Calculations on Fe7 In1 S32 Sc15 Sr1 [R3m, #160] with DFT (r2SCAN) yield a formation enthalpy of -1.69 eV atom⁻¹. With DFT (r2SCAN), we obtain for Sc2NbAlC2 [P63/mmc] a formation enthalpy of -0.67 eV atom⁻¹. Calculations on Al2 Ge1 S4 [P-3m1, #164] with r2SCAN+D4 yield a formation enthalpy of -0.88 eV atom⁻¹. Calculations on Li2Mg3Al2Te2Se5 [P-3m1] with DFT (r2SCAN) yield a formation enthalpy of -1.09 eV atom⁻¹. With DFT (r2SCAN), we obtain for pyrochlore Dy₂Ti₂O₇ a formation enthalpy of -3.67 eV atom⁻¹. With r2SCAN+U, we obtain for Mg10Ni5Sc4O21 [C2/c] a formation enthalpy of -2.78 eV atom⁻¹. Calculations on La3Sn2 [P4/mbm] with DFT (r2SCAN) yield a formation enthalpy of -0.84 eV atom⁻¹. Calculations on wurtzite BN with HSEsol yield a formation enthalpy of -1.40 eV atom⁻¹. Measurements on BN (P63mc) find a formation enthalpy of -263.2 kJ/mol, or -1.364 eV/atom (powder, 298.15 K, fluorine bomb calorimetry). With r2SCAN+rVV10, we obtain for Se1 Sn4 Te3 [Pm-3m, #221] a formation enthalpy of -0.30 eV atom⁻¹. With r2SCAN+rVV10, we obtain for Ba3 Se2 Sr1 Te2 [R-3m, #166] a formation enthalpy of -2.23 eV atom⁻¹. Calculations on Ba1 O4 Tb2 [Cmcm, #63] with DFT (r2SCAN) yield a formation enthalpy of -3.54 eV atom⁻¹. Calculations on Ir2 Sn3 [P6₃/mmc, #194] with DFT (r2SCAN) yield a formation enthalpy of -0.26 eV atom⁻¹. With hybrid DFT (HSE06), we obtain for Al16 O40 Os1 Ti7 [Pmm2, #25] a formation enthalpy of -3.03 eV atom⁻¹. With r2SCAN+rVV10, we obtain for Ba2 Bi3 Y2 [R-3m, #166] a formation enthalpy of -0.98 eV atom⁻¹. With DFT (r2SCAN), we obtain for As1 Cu3 Ga2 P12 Si5 Zn1 [P1, #1] a formation enthalpy of -0.30 eV atom⁻¹. With r2SCAN+rVV10, we obtain for KY2ThSb2Te2 [P63/mmc] a formation enthalpy of -1.44 eV atom⁻¹. With DFT (r2SCAN), we obtain for Co3 Pd4 Rh2 [Cm, #8] a formation enthalpy of 0.03 eV atom⁻¹. Calculations on As2 Ba8 S5 [I4/mmm, #139] with r2SCAN+rVV10 yield a formation enthalpy of -1.97 eV atom⁻¹. Calculations on C4 Hf3 U1 [I-43m, #217] with DFT (r2SCAN) yield a formation enthalpy of -0.87 eV atom⁻¹. Calculations on Ta9Sn3N4 [P63/mcm] with DFT-PBEsol yield a formation enthalpy of -0.71 eV atom⁻¹. Calculations on As1 N4 Pa3 [R-3m, #166] with DFT (r2SCAN) yield a formation enthalpy of -1.85 eV atom⁻¹. Calculations on Al1 Ca2 O6 Ta1 [R-3, #148] with DFT (r2SCAN) yield a formation enthalpy of -3.35 eV atom⁻¹. Calculations on Si2 Ti3 [P6₃/mmc, #194] with DFT (r2SCAN) yield a formation enthalpy of -0.79 eV atom⁻¹. With r2SCAN+rVV10, we obtain for Bi3 Br4 Mg2 [P3, #143] a formation enthalpy of -1.10 eV atom⁻¹. With r2SCAN+rVV10, we obtain for Se4 Sn5 [P2₁/c, #14] a formation enthalpy of -0.33 eV atom⁻¹. With DFT (r2SCAN), we obtain for Ge1 Hf2 O8 Si1 [C2/m, #12] a formation enthalpy of -3.13 eV atom⁻¹. Calculations on Sc7W3O20 [P2] (no spin) with r2SCAN+U yield a formation enthalpy of -3.18 eV atom⁻¹. Calculations on Cu1 La1 Ni1 Si2 Th1 [P3m1, #156] with DFT (r2SCAN) yield a formation enthalpy of -0.73 eV atom⁻¹. With DFT (r2SCAN), we obtain for Ni4 Si2 Ta3 [Cmcm, #63] a formation enthalpy of -0.59 eV atom⁻¹. With DFT (r2SCAN), we obtain for Ir1 Ta1 [P4/mmm, #123] a formation enthalpy of -0.65 eV atom⁻¹. With DFT (r2SCAN), we obtain for Mo2 O8 Th1 [P2₁/c, #14] a formation enthalpy of -2.70 eV atom⁻¹. As measured, Mo2 O8 Th1 (phase not stated) has a formation enthalpy of -2742.2 kJ/mol (298.15 K, solution calorimetry). Calculations on Ga2 Si1 Te1 [P-4m2, #115] with r2SCAN+rVV10 yield a formation enthalpy of -0.17 eV atom⁻¹.